Simulation summary

We ran PBE on Ge3Si3N8 (C2, #5) (+2% (010) biaxial strain) and found that its cell volume per atom is 10.9 Å3/atom. We ran r2SCAN on HfTi2SiO8 (Pmmm, #47) (under 5 GPa) and found that its cell volume per atom is 10.2 Å3/atom. When HfTi2VO8 (P2, #3) (-0.8% (010) biaxial strain) is calculated with MACE-MPA-0 (machine-learned potential), the cell volume per atom is 10.9 Å3/atom. When Ag3Sb (Pmm2) is measured, the volume is 18.69 Å³/atom (diffraction). When Ag3Sb (P-6m2) is calculated with AM05, the cell volume per atom is 19.2 Å3/atom. We ran LDA on Cu2GaAlO4 (P2/m, #10) and found that its cell volume per atom is 10.2 Å3/atom. Measurements on unstrained LiH (Fm-3m) find a volume of 8.45 Å³/atom (diffraction). We ran LDA on LiH (Fm-3m, #225) (-2% uniaxial strain parallel to [111]) and found that its cell volume per atom is 7.3 Å3/atom. When Ti5ZrN6 (P-3m1, #164) is calculated with PBE, the cell volume per atom is 10.0 Å3/atom. We ran rev-vdW-DF2 on ZnSn2GeO4 (Cm, #8) and found that its cell volume per atom is 15.2 Å3/atom. We ran LDA on ScGeSbTe4 (Cmme, #67) (-0.8% (001) biaxial strain) and found that its cell volume per atom is 28.8 Å3/atom. We ran r2SCAN on PtCu4 (R-3m, #166) (+1.5% (0001) biaxial strain) and found that its cell volume per atom is 12.8 Å3/atom. When Ir (Fm-3m) at ambient pressure is measured, the volume is 14.15 Å³/atom (diffraction). When hcp Ir (under 15 GPa) is calculated with GFN1-xTB (tight binding), the cell volume per atom is 14.5 Å3/atom. When YNbO4 (C2/c) is measured, the volume is 12.22 Å³/atom (diffraction). We ran PET-MAD-S 1.6+D3(BJ) (machine-learned potential) on YNbO4 (I-4m2, #119) and found that its cell volume per atom is 14.6 Å3/atom. When Pb2SrIrO6 (Fm-3m, #225) (under 12 GPa) is calculated with CHGNet 0.3.0 (machine-learned potential), the cell volume per atom is 14.3 Å3/atom. When unstrained Fe (Im-3m) is measured, the volume is 11.77 Å³/atom (300 K, diffraction). We ran EAM (force field) on Fe (Im-3m, #229) (+0.8% (001) biaxial strain) and found that its cell volume per atom is 11.7 Å3/atom. When CoZnO2 (P3m1, #156) (ferromagnetic) is calculated with PBEsol, the cell volume per atom is 11.5 Å3/atom. When Ni2GeSi (Pmn21, #31) is calculated with PET-OMAD-S (machine-learned potential), the cell volume per atom is 12.5 Å3/atom. As measured, unstrained InSb (F-43m) has a volume of 34.12 Å³/atom (diffraction). When InSb (-0.5% uniaxial strain parallel to [001]) is calculated with PBE, the cell volume per atom is 36.5 Å3/atom. When La2AuAgAl6 (P4mm, #99) (-1% uniaxial strain parallel to [010]) is calculated with PBEsol, the cell volume per atom is 20.5 Å3/atom. When GaVO4 (Cmmm, #65) is calculated with MACE-MPA-0+D3(BJ) (machine-learned potential), the cell volume per atom is 10.1 Å3/atom. We ran PET-OMat-S (machine-learned potential) on Ni4SiGe3 (Pm, #6) and found that its cell volume per atom is 13.3 Å3/atom. When HfTiS4 (I-4m2, #119) (+1.5% (100) biaxial strain) is calculated with PBE, the cell volume per atom is 22.8 Å3/atom. We ran PBE on Y2Co3Ge5 (C2/c) and found that its cell volume per atom is 16.4 Å3/atom. We ran PET-MAD-S 1.6+D3(BJ) (machine-learned potential) on Ga4AlAs5 (Cm, #8) (+1% uniaxial strain parallel to [010]) and found that its cell volume per atom is 22.6 Å3/atom. We ran PBE on BaAg2Pb (R-3m) and found that its cell volume per atom is 31.2 Å3/atom.